Crystal & Symmetry & Theory & Result & measured \\
\hline
Tl$_{3}$Nd$_{2}$TbTe$_{6}$ & C2/m, No. 12 & r2SCAN+rVV10 & electron mass (along a) 0.40 m_e; electron mass (along b) 0.43 m_e; electron mass (normal to the ab plane) 3.8 m_e & - \\
BaCu$_{2}$GaSe$_{4}$ & I$\bar{4}$2m, No. 121 & DFT (r2SCAN) & nearest neighbours (Ga–Se) 2.41 Å; nearest neighbours (Cu–Se) 2.52 Å; nearest neighbours (Ba–Se) 3.21 Å & - \\
Ba$_{3}$ZrRu$_{2}$O$_{9}$ & P6$_{3}$/mmc, No. 194 & DFT (r2SCAN) & reflectance (450 nm) 17 %; reflectance (550 nm) 29 %; reflectance (633 nm) 26 %; reflectance (650 nm) 25 % & - \\
InSn$_{5}$ & Cmmm, No. 65 & DFT (r2SCAN) & states at the Fermi level per eV per atom of its element (In 5s) 0.15; states at the Fermi level per eV per atom of its element (In 5p) 0.30; states at the Fermi level per eV per atom of its element (Sn 5s) 0.082; states at the Fermi level per eV per atom of its element (Sn 5p) 0.45 & - \\
Ba4Zn2Al3 & C2/m & DFT (r2SCAN) & elastic constant (C11) 37.7 GPa; elastic constant (C12) 11.9 GPa; elastic constant (C13) 14.4 GPa; elastic constant (C22) 64.1 GPa; elastic constant (C23) 11.7 GPa; elastic constant (C33) 41.6 GPa & - \\
Ba$_{2}$HfTcO$_{6}$ & Fm$\bar{3}$m, No. 225 & r2SCAN shifted to the HSE06 gap & refractive index at long wavelengths 2.21; electronic permittivity 4.87; refractive index at 589 nm 2.29; onset of direct absorption at 1 per μm 3.38 eV; theoretical onset above band gap 1.09 eV; onset of direct absorption at 10 per μm 3.45 eV & - \\
AuPS$_{2}$ & Cm, No. 8 & r2SCAN with spin–orbit coupling & valence spin splitting 0.00 meV; valence spin splitting coefficient α 0.11 eV Å; conduction spin splitting 90 meV & - \\
plutonium disilicide & P6/mmm, No. 191 & DFT (r2SCAN) & volume 18.8 Å³ per atom & PuSi2 (I41/amd): volume 17.99 Å³/atom (diffraction) \\
YSnTe3 & C2/m & r2SCAN+rVV10 & volume 33.2 Å³ per atom & - \\
PdV$_{2}$Te$_{6}$ & C2/m, No. 12 & r2SCAN+rVV10 & states at Fermi level with spin-orbit coupling 0.63 per eV per atom & - \\
Ba$_{8}$In$_{8}$O$_{19}$ & Cm, No. 8 & r2SCAN shifted to the HSE06 gap & refractive index at long wavelengths 2.04; electronic permittivity 4.17; refractive index at 589 nm 2.14; birefringence at long wavelengths 0.059; birefringence at 589 nm 0.094; onset of direct absorption at 1 per μm 2.80 eV & - \\
CaFe$_{2}$Si$_{2}$ & I4/mmm, No. 139 & DFT (r2SCAN) & magnetic moment 0.00 μB per atom & - \\
Al$_{3}$BC$_{3}$ & P6$_{3}$cm, No. 185 & DFT (r2SCAN) & distance to the next valence band 0.00 eV & - \\
Ti$_{8}$C$_{3}$N$_{4}$ & C2/m, No. 12 & DFT (r2SCAN) & plasma frequency 3.65 eV; rms Fermi velocity 4.52 ×10⁵ m/s; resistivity times mean free path 17.8 ×10⁻¹⁶ Ω m²; lowest plasma frequency 3.49 eV; highest plasma frequency 3.79 eV; resistivity times mean free path along best axis 15.7 ×10⁻¹⁶ Ω m² & - \\
Cs$_{2}$CaGeBr$_{6}$ & Fm$\bar{3}$m, No. 225 & r2SCAN+rVV10 & volume 35.0 Å³ per atom & - \\
CsNa2PS4 & I-42m & r2SCAN+rVV10 & electron effective mass 0.76 electron masses & - \\
CsK$_{2}$(O$_{2}$)$_{3}$ & P6/mmm, No. 191 & DFT (r2SCAN) & mean Bader charge (Cs) 0.90 e; mean Bader charge (K) 0.88 e; mean Bader charge (O) -0.44 e & - \\
SrCdAs$_{2}$O$_{7}$ & P$\bar{1}$, No. 2 & DFT (r2SCAN) & elastic constant (C24) 3.5 GPa; elastic constant (C25) -1.5 GPa; elastic constant (C26) -9.4 GPa; elastic constant (C34) 8.2 GPa; elastic constant (C35) -5.0 GPa; elastic constant (C36) -0.5 GPa & - \\
D023 Pd$_{3}$In & - & DFT (r2SCAN) & nearest neighbours (Pd–Pd) 2.79 Å; nearest neighbours (Pd–In) 2.80 Å & - \\
AgScS2 & C2/m & DFT (r2SCAN) & bulk over shear modulus 3.37; longitudinal sound speed 4.50 km/s; transverse sound speed 2.08 km/s; mean sound speed 2.34 km/s; Debye temperature 252 K; minimum lattice thermal conductivity 0.63 W/(m K) & - \\
RhSbBr6 & C2 & r2SCAN+rVV10 & mean Bader charge (Rh) 0.73 e; mean Bader charge (Sb) 1.41 e; mean Bader charge (Br) -0.36 e & - \\
Ti$_{5}$Fe$_{4}$Cu & P4/mmm, No. 123 & DFT (r2SCAN) & mean Bader charge (Ti) 1.26 e; mean Bader charge (Fe) -1.29 e; mean Bader charge (Cu) -1.12 e & - \\
AgMn$_{2}$Cl$_{8}$ & P$\bar{1}$, No. 2 & r2SCAN+U+rVV10 & formation energy -1.00 eV per atom & - \\
Ti$_{4}$CuZnN$_{2}$ & P$\bar{6}$m2, No. 187 & DFT (r2SCAN) & colour CIELAB (L*) 75; colour CIELAB (a*) 0.00; colour CIELAB (b*) -3; colour CIELAB (C*) 3 & - \\
Cs2AgSbCl6 double perovskite & Fm-3m & r2SCAN+rVV10 & electron effective mass 0.37 electron masses & - \\
HfVSi & P4/nmm, No. 129 & DFT (r2SCAN) & shear modulus 79.8 GPa; Young's modulus 207 GPa; Poisson ratio 0.30; density 9.00 g/cm³; hydrostatic bulk modulus 171 GPa; universal anisotropy index 5.9 & - \\
Sr$_{2}$P$_{7}$Cl & C2/c, No. 15 & r2SCAN+rVV10 shifted to the HSE06 gap & refractive index at long wavelengths 2.62; electronic permittivity 6.89; refractive index at 589 nm 2.87; birefringence at long wavelengths 0.064; birefringence at 589 nm 0.105; onset of direct absorption at 1 per μm 2.70 eV & - \\
KLi2NpBr6 & R3 & r2SCAN+U & magnetic moment 0.40 μB per atom & - \\
SrCu$_{4}$F$_{12}$ & Im$\bar{3}$, No. 204 & DFT (r2SCAN) & field gradient Vzz (Sr) -2.15 ×10²¹ V/m²; field gradient's asymmetry (Sr) 0.82; quadrupole coupling size (Sr) 15.9 MHz; highest NQR line (Sr) 2.50 MHz; field gradient Vzz (Cu) -14.3 ×10²¹ V/m²; field gradient's asymmetry (Cu) 0.02 & - \\
Fe$_{2}$RhPt$_{3}$ & Cmmm, No. 65 & DFT (r2SCAN) & mean Bader charge (Fe) 0.88 e; mean Bader charge (Rh) -0.03 e; mean Bader charge (Pt) -0.57 e & - \\
Sr$_{2}$Pd$_{3}$AuGe$_{4}$ & P$\bar{4}$m2, No. 115 & DFT (r2SCAN) & mean Bader basin volume (Sr) 18.2 Å³; mean Bader basin volume (Pd) 21.6 Å³; mean Bader basin volume (Au) 23.8 Å³; mean Bader basin volume (Ge) 19.1 Å³ & - \\
Y$_{4}$Se$_{2}$S & R$\bar{3}$m, No. 166 & r2SCAN+rVV10 & unscreened plasma energy of free electrons 3.12 eV; least unscreened plasma energy over polarisations 2.68 eV; lowest plasmon 12.35 eV; plasmonic quality −ε1/ε2 at 633 nm 0.44; sunlight absorbed by an opaque piece 47 %; daylight through a 10 nm film 54 % & - \\